Task: estimate the hybrid DFT (HSE06) result for monoclinic GaAlBi2O6 (Cm).
Answer: Ga–neighbour distance averaged over the 5 closest atoms 1.935 Å and Al–neighbour distance averaged over the 5 closest atoms 1.870 Å

Task: estimate the DFT-PBEsol result for rhombohedral ordered AlP0.5As0.5 (R-3m).
Answer: softest optical mode frequency at q = 0 (negative if unstable) 46.10 1/cm

Q: What does PET-OMat-S (machine-learned potential) give for trigonal lithium gallium telluride (P3m1) (remark: without LO-TO splitting)?
A: The highest Γ-point phonon frequency is 319 1/cm.
When LiGaTe2 (I-42d) is measured, the highest zone-centre phonon is 340 cm⁻¹ (Raman and infrared spectra).

Q: What does DFT-PBEsol give for monoclinic La4Te3SeS3 (C2)?
A: The average electron effective mass is 0.48 m_0.

Task: estimate the PET-OMat-S (machine-learned potential) result for ScPdAs (F-43m).
Answer: bulk modulus B 98 GPa

Task: estimate the hybrid DFT (HSE06) result for Sr2YScNi4Zn2 (C222).
Answer: DOS within ~0.2 eV of EF 0.498 states/eV per atom, G_VRH 22.58 GPa, VRH Young's modulus 60.59 GPa, Hill-averaged Poisson ratio 0.342, longitudinal wave velocity of the polycrystalline aggregate 4.116 km s⁻¹ and polycrystalline shear wave velocity 2.017 km s⁻¹

Q: What does DFT (r2SCAN) give for trigonal V2LiNaS4 (P-3m1)?
A: The atomic volume is 15.4 Å³ per atom.

Q: What does AM05 give for monoclinic Ag2SiS3 (Cc)?
A: The ΔEf is -0.34 eV per atom.

Task: estimate the DFT (r2SCAN) result for CoFe3Cu (P2/m).
Answer: atomic volume 11.7 Å³ per atom

Task: estimate the HSEsol result for AgIr2Cu (P4/mmm).
Answer: computed band gap Eg 0.00 eV

Task: estimate the DFT (LDA) result for rhombohedral NbTi7C4 (R3m).
Answer: ΔEf -0.71 eV per atom

Task: estimate the MS-B86bl result for WRuCoPt (Pmmm).
Answer: magnetic moment per atom 0.27 μ_B/atom

Q: What does rVV10 give for cubic Rh3Sc (Pm-3m)?
A: The ΔEf is -0.62 eV per atom.
When it is measured, the formation enthalpy is -207 kJ/mol, or -0.536 eV per atom (give or take 0.015, by direct synthesis calorimetry).

Task: estimate the DFT-PBEsol result for KNa2Hg3SbP (R3m) (remark: without LO-TO splitting).
Answer: highest Γ-point phonon frequency 268 1/cm

Q: What does hybrid DFT (HSE06) give for monoclinic Pd2RbCs3Te4 (C2) (at 1 GPa)?
A: The computed band gap Eg is 1.26 eV.

Q: What does DFT-PBEsol give for tetragonal CdRb2F2Cl2 (I4/mmm) (at 1.5 GPa)?
A: The softest optical mode frequency at q = 0 (negative if unstable) is 54.22 1/cm, the mean clamped-ion dielectric constant is 2.754, the n_avg (long-wavelength limit, mean over directions) is 1.660 and the birefringence (ne − no) is 0.059.

Q: What does DFT-PBEsol give for rhombohedral ordered Sn0.8Ge0.2Se (R-3m)?
A: The stiffness matrix element C44 is 54.23 GPa, the Hill-averaged Poisson ratio is 0.255, the longitudinal wave velocity of the polycrystalline aggregate is 4.074 km s⁻¹, the polycrystalline shear wave velocity is 2.336 km s⁻¹ and the Debye temperature ΘD from the average sound velocity is 263.1 K.

Task: estimate the vdW-DF-cx result for RuPdO2 (R-3m).
Answer: atomic volume 11.3 Å³ per atom

Task: estimate the hybrid DFT (HSE06) result for tetragonal InPd2Au (P4/mmm) (remark: doubtful: it includes the strain energy of another functional's geometry).
Answer: ΔEf -0.59 eV per atom

Task: estimate the SCAN result for monoclinic ordered PtSi0.25Ge0.75 (Cm) (remark: doubtful: it includes the strain energy of another functional's geometry).
Answer: ΔEf -0.44 eV per atom

Task: estimate the DFT (r2SCAN) result for tetragonal Hg2CuBS4 (I-4) (-0.75% uniaxial strain along [100]) (remark: without LO-TO splitting).
Answer: highest Γ-point phonon frequency 601 1/cm

Task: estimate the DFT-PBEsol result for Ag4LiI5 (R-3m).
Answer: atomic volume 26.7 Å³ per atom

Task: estimate the HISS result for rhombohedral ordered Hg0.8Zn0.2S (R3m).
Answer: computed lowest direct bandgap 1.095 eV

Task: estimate the DFT (r2SCAN) result for trigonal Al2Pt2LaIn (P-3m1).
Answer: softest optical mode frequency at q = 0 (negative if unstable) 61.87 1/cm

Task: estimate the optB88-vdW result for tetragonal Cu3HfS4 (I-42m) (on the lattice of TiCu3S4).
Answer: DOS within ~0.2 eV of EF 1.031 states/eV per atom

Q: What does DFT-PBEsol give for tetragonal NaRbS (P4/nmm) (+0.5% uniaxial strain along [001])?
A: The softest optical mode frequency at q = 0 (negative if unstable) is 65.27 1/cm, the κl,avg (300 K) is 1.493 W/mK, the κL (⊥ c, 300 K) is 1.618 W/mK, the lattice contribution to the c-axis thermal conductivity at 300 K is 1.242 W/mK and the orientation-averaged phonon thermal conductivity at 300 K for isotopically pure material is 1.496 W/mK.

Q: What does HISS+SOC give for orthorhombic Pd3PtGe2Si2 (Amm2) (on the lattice of PtNi3Ge2Si2)?
A: The computed band gap Eg is 0.00 eV.

Q: What does hybrid DFT (HSE06) give for Rb2TlKH4 (Cmmm) (on the lattice of CsRb2KH4)?
A: The softest optical mode frequency at q = 0 (negative if unstable) is -240.2 1/cm.

Q: What does BEEF-vdW give for orthorhombic RuHfSi (Pnma) (remark: doubtful: the average over energy may be far from the value at the Fermi level itself, and can even change the other way)?
A: The DOS within ~0.4 eV of EF is 0.491 states/eV per atom.

Task: estimate the hybrid DFT (HSE06) result for SrCaCdS3 (C2/c) (on the lattice of SrCaMgS3).
Answer: computed band gap Eg 3.44 eV

Task: estimate the DFT (r2SCAN) result for monoclinic GaAl2Zn6V3 (C2/m) (-0.75% biaxial strain in the (001) plane).
Answer: softest optical mode frequency at q = 0 (negative if unstable) 123.4 1/cm

Q: What does MACE-MPA-0 (machine-learned potential) give for tetragonal Ti2W2Ta (I4/mmm)?
A: The atomic volume is 16.8 Å³ per atom.